Task: estimate the DFT-r2SCAN result for InGaS₃ [P6₃/mmc].
Answer: formation energy -0.65 eV atom⁻¹

Task: estimate the SCAN result for NaLi₂Sb [Fm3̄m].
Answer: calculated min. direct gap 2.297 eV

Q: What does DFT-r2SCAN give for RbNaVO3 [Cmcm]?
A: The max. atomic spin moment m_s is 1.040 Bohr magnetons.

Task: estimate the SevenNet-0+D3(BJ) (machine-learned potential) result for Hf3S4Se2 [P-3m1].
Answer: Voigt–Reuss–Hill shear modulus 24.82 GPa, Young's modulus E in the Hill approximation 62.52 GPa, elastic stiffness constant C11 122.3 GPa, elastic stiffness constant C12 35.86 GPa, elastic stiffness constant C13 17.67 GPa and elastic stiffness constant C33 48.48 GPa

Q: What does rVV10 give for AuO₂ [Fd3̄m]?
A: The mass per unit volume is 7.514 g/cc, the ⟨d_NN⟩ is 2.140 Å, the a-axis lattice constant is 9.320 Å and the shortest interatomic distance involving Au is 2.140 Å.

Task: estimate the PBE+D3(BJ) result for 1T'-TaTe₂ (-3% strain applied along the [100] axis).
Answer: N(E) within ~0.2 eV of E_F 0.356 states/eV per atom, total energy per atom referenced to zero strain 4.950 meV per atom and longitudinal stress in uniaxial tension (+) or compression (−) -2.179 GPa

Q: What does DFT (LDA) give for rocksalt SrO (remark: doubtful)?
A: The harmonic mean of the directional hole effective masses is 0.814 m_e.

Q: What does rev-vdW-DF2 give for In3Ga2P2As3 [R3m] (at 3 GPa)?
A: The calculated band gap is 0.00 eV.

Q: What does DFT-PBEsol give for IrCoNiSi₆ [I4mm]?
A: The formation energy is -0.55 eV atom⁻¹.

Task: estimate the DFT-PBEsol result for hcp Ag.
Answer: V/N 16.7 Å^3/atom
In the lab, it shows a volume of 17.81 Å³/atom (diffraction).

Task: estimate the EAM (force field) result for PdAu₃ [I4/mmm] (-0.75% strain applied along the [001] axis).
Answer: total energy per atom referenced to zero strain 0.146 meV per atom and longitudinal stress in uniaxial tension (+) or compression (−) -0.374 GPa

Q: What does mBJ give for Mg₂CdZn₂O₅ [R3m]?
A: The calculated band gap is 2.36 eV.

Q: What does DFT-PBE give for Ta₂TiSi₆ [C222]?
A: The calculated band gap is 0.00 eV.

Q: What does PBE+D3(BJ) give for AsF₅ [I4/m]?
A: The Voigt–Reuss–Hill shear modulus is 10.22 GPa, the Young's modulus E in the Hill approximation is 25.30 GPa, the elastic stiffness constant C11 is 8.50 GPa, the elastic stiffness constant C12 is 6.20 GPa and the elastic stiffness constant C13 is 4.07 GPa.

Task: estimate the PET-MAD-S 1.6 (machine-learned potential) result for Ta₂W₃MoN₆ [Amm2].
Answer: formation energy -0.58 eV atom⁻¹

Q: What does SCAN give for wurtzite BeSe (remark: doubtful: it includes the strain energy of another functional's geometry)?
A: The formation energy is -0.93 eV atom⁻¹.

Task: estimate the LDA (VWN) result for NbMo₇ [Im3̄m].
Answer: calculated band gap 0.00 eV

Q: What does PET-OMat-S (machine-learned potential) give for RuCoNiSi₆ [I4mm]?
A: The formation energy is -0.38 eV atom⁻¹.

Task: estimate the DFT (LDA) result for CdIn₂Te₄ [I4̄] (keeping the CdGa₂Te₄ lattice).
Answer: lowest q = 0 optical phonon frequency ν_opt (minus sign if imaginary) 42.13 1/cm

Task: estimate the DFT-PBE result for Ba₂PbTiO₆ [Fm3̄m].
Answer: B_0 131 GPa

Q: What does DFT-PBE give for α-GaN (biaxially strained by -0.75% in the (0001) plane)?
A: The V/N is 11.6 Å^3/atom.
As measured, unstrained GaN (P63mc) has a volume of 11.52 Å³/atom (diffraction).

Q: What does DFT-r2SCAN give for a sheet of TaPbPCl?
A: The N(E) within ~0.2 eV of E_F is 0.294 states/eV per atom.

Task: estimate the DFT-HSE06 result for YScAlN₃ [P3m1] (+1.2% strain applied along the [11̄00] axis).
Answer: calculated min. direct gap 2.521 eV

Task: estimate the DFT (LDA) result for GePt₃S₄ [Pmmm].
Answer: formation energy -0.37 eV atom⁻¹